Computed values

- cobalt nickel carbide Co₃Ni₃C in #162: r²SCAN (remark: the magnetic order is undecided) maximum on-site magnetic moment 1.98 Bohr magnetons, volume magnetization μ_0M 0.00 T, abs((N_↑ − N_↓)/(N_↑ + N_↓)) at E_F 0.00 %, FM stabilisation energy against the most favourable competing order -1 meV per magnetic atom
- NiPd2F6 in P21/c: r²SCAN+U theoretical direct band gap 1.78 eV
- YBiFeMoO₇ in #9: r²SCAN+rVV10 atomic volume 12 Å³ per atom
- WAsO₄ in #25: r²SCAN+rVV10 magnetic moment 0.1 μB per atom
- Hf-Nb compound Hf₅Nb₃ in #59: r²SCAN crystallographic density D_x 11.72 g/cm3, energy above the lowest-energy combination of other phases 18 meV atom⁻¹, cohesive energy (E_coh) 6.37 eV per atom, DOS at E_F 0.89 per eV per atom
- bismuth indium iridium oxide Bi₃InIr₄O₁₄ in #166: r²SCAN crystallographic density D_x 10.74 g/cm3, energy above the lowest-energy combination of other phases -5 meV atom⁻¹, cohesive energy (E_coh) 4.70 eV per atom, DOS at E_F 0.40 per eV per atom
- titanium molybdenum nitride Ti₃MoN₅ in #187: r²SCAN crystallographic density D_x 5.43 g/cm3, cohesive energy (E_coh) 6.05 eV per atom, DOS at E_F 0.35 per eV per atom
- FeThN2 in P4/mmm, (001) surface: r²SCAN E_surf 1.8 J/m2
- ThCuAsSe in #14, element: Cu: r²SCAN, harmonic RMS displacement of Cu along one axis at 298 K (r2SCAN) 0.106 Å
- 1T-MnO2 in P-3m1: r²SCAN+U crystallographic density D_x 4.33 g/cm3; vs measured: MnO2 (pyrolusite, P42/mnm): density = 5 g/cm³
- dicalcium silicate (Ca₂SiO₄) in #8: r²SCAN shear modulus 42 GPa, Young's modulus 111 GPa; vs measured: Ca2SiO4 (phase not stated): Young's modulus = 140 GPa
- manganese aluminum arsenide Mn₃AlAs₃ in #20: r²SCAN+rVV10 maximum on-site magnetic moment 4.05 Bohr magnetons, volume magnetization μ_0M 0.08 T
- zirconium tin sulfide ZrSn₂S₄ in #12: r²SCAN+rVV10 magnetic moment 0.0 μB per atom
- copper scandium oxide CuScO in #147: r²SCAN magnetic moment 0.0 μB per atom
- NiZnP2 in P-3m1: r²SCAN crystallographic density D_x 5.39 g/cm3, cohesive energy (E_coh) 3.42 eV per atom, DOS at E_F 0.407 per eV per atom
- zirconium niobium carbide Zr₂Nb₂C₃ in #12: r²SCAN magnetic moment 0.0 μB per atom
- tin telluride Sn₅Te₄ in #156: r²SCAN+rVV10 atomic volume 32 Å³ per atom
- magnesium ruthenium oxide MgRu₂O₆ in #162: HSE06 theoretical band gap 2.0 eV
- aluminum boride AlB₈ in #164: r²SCAN theoretical band gap 0.0 eV
- Mo-Al compound MoAl₅ in #182, (112̄2) surface plane: r²SCAN E_surf 1.6 J/m2
- Hg3AsSe4I in P63mc: r²SCAN+rVV10 magnetic moment 0.0 μB per atom
- ZrWO5 in P-1: r²SCAN+rVV10 crystallographic density D_x 6.93 g/cm3, energy above the lowest-energy combination of other phases 25 meV atom⁻¹, cohesive energy (E_coh) 7.03 eV per atom
- millerite (nickel(II) sulfide) in #160, (101̄1) surface plane: r²SCAN E_surf 0.7 J/m2
- nickel tellurite (NiTeO₃) in #148, start: HSE06: spin-polarised G0W0 from HSE06 HSE06+G0W0 offset of the lowest empty d level above the conduction band minimum 0.53 eV
- Ru2B3 in P63/mmc: revTPSS crystallographic density D_x 8.43 g/cm3, DOS at E_F 0.20 per eV per atom; vs measured: density = 8.32 g/cm³ (hexagonal, theoretical density from lattice)
- tellurium dioxide (TeO₂) in #122, (310) surface plane: r²SCAN+rVV10 E_surf 0.5 J/m2
- Bi2CuCoO6 in I4/m: r²SCAN+U+rVV10 ΔH_f -1.1 eV per atom
- tellurium trioxide (TeO₃) in #92: r²SCAN atomic volume 15 Å³ per atom; vs measured: TeO3 (R-3c): volume = 11.27 Å³/atom (diffraction)
- cesium nickel oxide CsNiO₂ in #122: r²SCAN bulk modulus B_0 69 GPa
- MgB₁₀H₈ (111̄) surface in #15: r²SCAN E_surf 0.5 J/m2
- MnBe4Al in P-6m2: r²SCAN ΔH_f -0.2 eV per atom
- LiPbMnTa₂S₅ in #156: r²SCAN bulk modulus B_0 78 GPa